Calculations on TiMgN2 (P63/mmc) with r2SCAN meta-GGA yield a calculated band gap of 0.2 eV.

With r2SCANh, we obtain for Ca8PbZn7O16 (Cm) a calculated band gap of 2.6 eV.

With HSEsol, we obtain for WNbO5 (P-1) a calculated band gap of 1.2 eV.

With HSE06 hybrid DFT, we obtain for LaP3O9 (C2221) a calculated band gap of 7.5 eV.

Calculations on PdSm4O7 (P-1) with r2SCAN meta-GGA (remark: 4f levels left out) yield a calculated band gap of 1.4 eV.

As measured, InAgS2 (phase not stated) has a band gap of 1.9 eV. Calculations on InAgS2 (P-4m2) with r2SCAN+rVV10 yield a calculated band gap of 0.6 eV.

With HSE06 hybrid DFT, we obtain for Y2EuO4 (Fd-3m) a calculated band gap of 2.1 eV.

Experimentally, Ga2ZnTe4 (I-4) has a band gap of 1.35 eV (defect chalcopyrite, 298 K, structure assignment uncertain). Calculations on defect chalcopyrite Ga2ZnTe4 with r2SCAN meta-GGA yield a calculated band gap of 1.5 eV.

In experiments on MgCa2Si2O7 (P-421m), the optical gap is 7.0 eV (roughly, between 10 K and room temperature, from the excitation spectra of Eu²⁺). Calculations on MgCa2Si2O7 (P-421m) with HSE06 hybrid DFT yield a calculated band gap of 6.3 eV.

With HSE06 hybrid DFT, we obtain for BeAg2GeS4 (I-4) a calculated band gap of 2.7 eV.

Calculations on GaIn4AgSe8 (P-42m) with HSE06 hybrid DFT yield a calculated band gap of 1.3 eV.

With r2SCANh, we obtain for Mg7Hg8AlO16 (C2/m) a calculated band gap of 0.0 eV.